First-principles data

[hybrid DFT (HSE06)] ordered Ga₀.₅Al₀.₅N in R3m, No. 160, +0.5% uniaxial strain along [11-20]: calculated minimum direct band gap = 3.983 eV
[PET-OMat-S+D3(BJ) (machine-learned potential)] ordered Cd₀.₅Mg₀.₅S₀.₇₅Se₀.₂₅ in R3m, No. 160: K0 = 56 GPa
[DFT (r2SCAN)] Pb4SSe2Te in Cmmm: volume = 30.0 Å³ per atom
[hybrid DFT (HSE06)] CdOSc₃ in Pm3̄m, No. 221: volume = 17.4 Å³ per atom
[PET-MAD-S 1.6 (machine-learned potential)] Ta₃TiW₄ in Cmmm, No. 65: volume = 16.7 Å³ per atom
[EAM (force field)] AuCo₂Fe₂Ti in Imm2, No. 44, +2% biaxial strain in the (001) plane: volume = 13.4 Å³ per atom
[DFT (r2SCAN)] double perovskite Ba₂O₆ScTa in Fm3̄m, No. 225: volume = 14.0 Å³ per atom
[vdW-DF-cx+SOC] Al₂B₆Ga in R3̄m, No. 166: near-Fermi-level density of states (DOS, window half-width ≈ 0.2 eV) = 0.128 states/eV per atom
[hybrid DFT (HSE06)] BiGe₂Sr in P4/mmm, No. 123: formation energy = -0.14 eV per atom
[r2SCANh] wurtzite AsB: calculated Eg = 1.83 eV [experiment: AsB (cubic (zinc blende), F-43m): band gap 1.82 eV (single crystal, 300 K, UV-visible absorption)]
[PET-OMAD-S (machine-learned potential)] ZrNbRe2 in P4/mmm, +3.38% shear strain between [100] and [001]: strain energy per atom = 4.401 meV per atom, τ = 2.558 GPa
[DFT (PBEsol)] Au₃O in P3̄1m, No. 162: near-Fermi-level density of states (DOS, window half-width ≈ 0.2 eV) = 0.266 states/eV per atom